First-principles data

formula	space group	case	measured	functional	remark	result
Sn3Ge2C	I-4m2	+1% uniaxial strain along [001]	-	optB88-vdW	-	average DOS within approximately ±0.2 eV of the Fermi level 0.131 states/eV per atom
L12 Au₃Cu	-	-1.5% axial strain in the [111] direction	-	r2SCAN	without LO-TO splitting	top zone-centre optical mode 160 1/cm
CdZnSSe	R3m, no. 160	-1.5% axial strain in the [0001] direction	-	r2SCAN	-	volume 23.9 Å3/atom
perovskite KTaO₃	-	-	highest zone-centre phonon 546 cm⁻¹ (single crystal, 300 K, hyper-Raman scattering)	r2SCAN	without LO-TO splitting	top zone-centre optical mode 531 1/cm
K2Ag2Cd2SeS3	P1	-	-	PBEsol	-	volume 26.1 Å3/atom
Mg₅CdS₂Se₂Te₂	P1, no. 1	-	-	r2SCAN	-	lowest q = 0 optical phonon frequency ν_opt (minus sign if imaginary) 48.19 1/cm
CuGaSTe	I2₁2₁2₁, no. 24	-	-	PET-MAD-S 1.6 (machine-learned potential)	-	polycrystalline shear modulus in the Voigt-Reuss-Hill approximation 29.83 GPa; VRH Young's modulus 77.45 GPa; ν_H 0.298; longitudinal sound velocity v_l (polycrystalline) 4.403 km s⁻¹; S-wave velocity of the polycrystalline material 2.361 km s⁻¹; elastic Debye temperature θ_D 277.1 K
NaTlS	P3m1	-	-	LDA	doubtful	electron effective mass 0.37 m_e
ZrV₅O₃	P31m, no. 157	keeping the ZrAg₅O₃ lattice	-	r2SCAN	without LO-TO splitting	top zone-centre optical mode 335 1/cm
MoPdNi2Ge2	P4mm	-1% uniaxial strain along [001]	-	SevenNet-l3i5 (machine-learned potential)	without LO-TO splitting	top zone-centre optical mode 281 1/cm
InGaZnO₄	R3m, no. 160	biaxial ε_∥ = +0.5%, (101̄0) plane	unstrained InGaZnO4 (R-3m): band gap 3.5 eV (single crystal)	SOGGA11	-	calculated lowest direct bandgap 1.545 eV
Sr₂Ag₂CoO₂S₂	I4/mmm, no. 139	-	-	PBEsol	-	bulk modulus B 83 GPa
LaPtP	P6̄m2, no. 187	-	-	PBEsol	-	bulk modulus B 125 GPa
Ga₃BP₄	P4̄m2, no. 115	-	-	MS0	-	formation enthalpy -0.30 eV per atom
Ba₂AlInO₅	Fmm2, no. 42	-	-	PBEsol	-	electron effective mass 0.43 m_e
CdHgSeTe	Pm	-1.6% uniaxial strain along [001]	-	Stillinger-Weber (force field)	without LO-TO splitting	top zone-centre optical mode 234 1/cm